Calculated properties

Q: What does MACE-MPA-0 (machine-learned potential) give for monoclinic HfVTi2O8 (P2, No. 3)?
A: The atomic volume is 12 Å^3/atom.

Task: estimate the SevenNet-l3i5+D3(BJ) (machine-learned potential) result for orthorhombic BrF3 (Cmc21, No. 36).
Answer: atomic volume 16 Å^3/atom
Measurements on BrF3 (Cmc21) find a volume of 16.07 Å³/atom (diffraction).

Q: What does PET-OMat-S (machine-learned potential) give for rhombohedral Cs2CdSe2O6 (R-3m, No. 166) (+0.75% isotropic strain within the (10-10) plane)?
A: The atomic volume is 20 Å^3/atom.
In experiments on unstrained Cs2CdSe2O6 (R-3m), the volume is 18.52 Å³/atom (298 K, diffraction).

Task: estimate the LDA result for tetragonal ScTaO4 (P-4m2, No. 115) (at 5 GPa).
Answer: atomic volume 10 Å^3/atom

Q: What does PBE+U give for cubic GdIr4Ge12 (Im-3, No. 204)?
A: The atomic volume is 19 Å^3/atom.

Task: estimate the AM05 result for cubic pyrochlore Pb2Ta2O7.
Answer: atomic volume 14 Å^3/atom

Task: estimate the r²SCAN result for monoclinic SnSi5Ge6 (Cm, No. 8).
Answer: atomic volume 22 Å^3/atom

Q: What does MACE-MPA-0 (machine-learned potential) give for tetragonal MnZnTe2 (P-4m2, No. 115) (+0.75% isotropic strain within the (001) plane)?
A: The atomic volume is 31 Å^3/atom.

Q: What does PBE give for trigonal Hg2SSe (P3m1, No. 156)?
A: The atomic volume is 29 Å^3/atom.

Task: estimate the SevenNet-l3i5 (machine-learned potential) result for orthorhombic SnGeSi2O8 (Cmm2, No. 35) (-0.8% isotropic strain within the (100) plane).
Answer: atomic volume 9 Å^3/atom

Q: What does SevenNet-0 (machine-learned potential) give for rock-salt CaTe (at 0.5 GPa)?
A: The atomic volume is 32 Å^3/atom.
Measurements on CaTe (Fm-3m) at ambient pressure find a volume of 31.93 Å³/atom (diffraction).

Q: What does PBEsol give for cubic Au2Pb (Fd-3m, No. 227) (+3.6% isotropic strain within the (110) plane)?
A: The atomic volume is 22 Å^3/atom.
Experiment gives unstrained Au2Pb (Fd-3m) a volume of 20.75 Å³/atom (diffraction).

Task: estimate the MACE-MPA-0 (machine-learned potential) result for orthorhombic Nb2ZrMoO8 (Pmm2, No. 25) (ε_[010] = +1.5%, uniaxial).
Answer: atomic volume 11 Å^3/atom

Q: What does PBE give for rhombohedral CdMn3Te4 (R3m, No. 160) (+2.4% isotropic strain within the (0001) plane)?
A: The atomic volume is 34 Å^3/atom.

Q: What does PBE give for tetragonal HfZr3S8 (P-4m2, No. 115)?
A: The atomic volume is 21 Å^3/atom.

Q: What does PET-MAD-S 1.6 (machine-learned potential) give for rhombohedral CdHgSe2 (R3m, No. 160)?
A: The atomic volume is 29 Å^3/atom.